{"formula": "ZnPd2Al4", "sg": "Cmmm", "xc": "PBEsol", "remark": "without LO-TO splitting", "highest optical phonon frequency at Γ [1/cm]": 333}
{"formula": "tetragonal ZnPd₃Fe₂", "sg": "P4/mmm", "xc": "HSE06", "remark": "doubtful: the run may have ended in a false, metastable or unconverged electronic or spin state", "lowest zone-center optical phonon frequency (negative if imaginary) [1/cm]": -192.0}
{"formula": "monoclinic WNbSe₄", "sg": "P2/m", "case": "lattice fixed to that of NbWS₄", "xc": "rVV10", "calculated bandgap energy [eV]": 0.0}
{"formula": "orthorhombic Pt₃Mo", "sg": "Pmmm", "xc": "HSE06", "average DOS within approximately ±0.2 eV of the Fermi level [states/eV per atom]": 0.543, "mean Fermi speed [10⁵ m/s]": 6.869}
{"formula": "AlB2-type ZrB₂", "case": "under uniaxial strain of -0.8% in the [11̄00] direction", "xc": "HSE06", "atomic volume [Å3/atom]": 10, "expt.": "unstrained ZrB2 (P6/mmm): volume 10.18 Å³/atom (diffraction)"}
{"formula": "orthorhombic Al₄CuCoTa₄", "sg": "Amm2", "xc": "mBEEF", "remark": "doubtful: it includes the strain energy of another functional's geometry", "formation enthalpy [eV atom⁻¹]": -0.3}
{"formula": "tetragonal GaInMg₂Ag₄", "sg": "P4/mmm", "xc": "r2SCAN", "ρ [g/cm3]": 7.726, "mean nearest-neighbor separation [Å]": 2.825, "lattice parameter along the a axis [Å]": 4.586, "unit cell dimension c [Å]": 6.793, "mean distance d_avg of the 12 nearest atoms from the Mg site [Å]": 2.984}
{"formula": "trigonal Ga₅InP₃Sb₃", "sg": "P3m1", "xc": "HSE06", "lowest zone-center optical phonon frequency (negative if imaginary) [1/cm]": 30.46}